Ta2WMoP4 (Pmm2)
functional: r²SCAN+rVV10
volume: 15.0 Å³ per atom

Ba$_{2}$ScNbO$_{6}$ (P4/mmm, tetragonal), +3% uniaxial strain along [110]
functional: PET-OMat-S (machine-learned potential)
volume: 14.7 Å³ per atom

AuSbAsI (P3m1, trigonal), at 2 GPa
functional: DFT-PBE
volume: 25.6 Å³ per atom

cubic perovskite BaMoO$_{3}$ (Pm$\bar{3}$m, cubic), at 5 GPa
functional: PET-MAD-S 1.6 (machine-learned potential)
volume: 12.8 Å³ per atom

BaSrTi$_{2}$O$_{6}$ (P4/mmm, tetragonal), -0.8% uniaxial strain along [001]
functional: AM05
volume: 12.2 Å³ per atom

ordered In$_{0.75}$Ga$_{0.25}$As (R3m, rhombohedral)
functional: MACE-MPA-0 (machine-learned potential)
volume: 28.3 Å³ per atom

ordered Hf$_{0.5}$Zr$_{0.5}$O$_{2}$ (Cmmm, orthorhombic)
functional: DFT-PBEsol
volume: 12.6 Å³ per atom

CrTi2HfN4 (P2/m), +0.8% biaxial strain in the (001) plane
functional: DFT (LDA)
volume: 9.5 Å³ per atom

SnSi3O8 (Cmmm)
functional: SevenNet-0 (machine-learned potential)
volume: 9.1 Å³ per atom

Pt4Pd2GeSi2 (Immm), +1.5% uniaxial strain along [010]
functional: PET-OMat-S (machine-learned potential)
volume: 16.2 Å³ per atom

InCrO$_{3}$ (R3c, rhombohedral), +2% biaxial strain in the (10-10) plane
functional: DFT-PBE
volume: 11.5 Å³ per atom

SrLaAlO$_{4}$ (I4mm, tetragonal)
functional: SevenNet-l3i5 (machine-learned potential)
volume: 12.9 Å³ per atom

Cu$_{2}$PtNi (R3m, rhombohedral)
functional: EAM (force field)
volume: 12.2 Å³ per atom

KAgO (F$\bar{4}$3m, cubic)
functional: DFT-PBEsol
volume: 17.8 Å³ per atom
measured: KAgO (I-4m2): volume 22.20 Å³/atom (diffraction)

In$_{5}$GaAs$_{6}$ (Cm, monoclinic), +2.4% biaxial strain in the (001) plane
functional: DFT (r2SCAN)
volume: 28.5 Å³ per atom

TiNbC$_{2}$ (R$\bar{3}$m, rhombohedral)
functional: DFT-PBE
volume: 10.7 Å³ per atom